Simulation summary

We ran DFT-r2SCAN on FeAu4Cu3 (Pmmm) and found that its total magnetic moment per atom is 0.40 μB per atom.

We ran DFT-PBEsol on monoclinic NaSr2Fe2N3 (C2/c) and found that its total magnetic moment per atom is 0.00 μB per atom.

When trigonal VPt3S3Se5 (P3m1) is calculated with DFT (LDA), the total magnetic moment per atom is 0.10 μB per atom.

When CrBrI2 (Ama2) is calculated with PBEsol+SOC (remark: not the ground state), the total magnetic moment per atom is 0.75 μB per atom.

We ran DFT-PBEsol on HfFeGe (P63/mmc) and found that its total magnetic moment per atom is 0.05 μB per atom.

When Sr2FeNbO6 (I4/m) is calculated with AM05+U (remark: not the ground state), the total magnetic moment per atom is 0.50 μB per atom.

When unstrained Ni2Fe (alloy, Fm-3m) is measured, the saturation moment per atom is 1.444 μB (2 K, SQUID). When monoclinic Ni2Fe (P2/m) (sheared by +5.4% between the [010] and [001] axes) is calculated with optPBE-vdW, the total magnetic moment per atom is 1.27 μB per atom.

When tetragonal V5MnFe4 (P4/mmm) is calculated with DFT-r2SCAN (remark: doubtful), the total magnetic moment per atom is 0.32 μB per atom.

We ran rev-vdW-DF2 on monoclinic V3SSe5 (Cm) and found that its total magnetic moment per atom is 0.27 μB per atom.

Measurements on CoFe (Pm-3m) find a saturation moment per atom of 2.4 μB (nearly complete atomic order). When B2 CoFe (Pm-3m) is calculated with DFT-r2SCAN, the total magnetic moment per atom is 2.42 μB per atom.

We ran DFT-HSE06 on hexagonal Ti2Cd (P63/mmc) and found that its total magnetic moment per atom is 0.71 μB per atom.

We ran DFT-PBEsol on rhombohedral CoPd5 (R32) ((0001) plane strained biaxially by -1%) and found that its total magnetic moment per atom is 0.65 μB per atom.

We ran DFT-r2SCAN on triclinic TaVTi2Se8 (P-1) (cell parameters taken from TaVSn2Se8) and found that its total magnetic moment per atom is 0.17 μB per atom.

When HfTiVTe6 (P3m1) (+1.6% biaxial strain in the (0001) plane) is calculated with r2SCAN+D3(BJ), the total magnetic moment per atom is 0.15 μB per atom.

We ran v2-sregTM on WTi3O8 (Immm) and found that its total magnetic moment per atom is 0.15 μB per atom.

We ran TM on tetragonal CoPt3Fe12 (P4/mmm) and found that its total magnetic moment per atom is 2.25 μB per atom.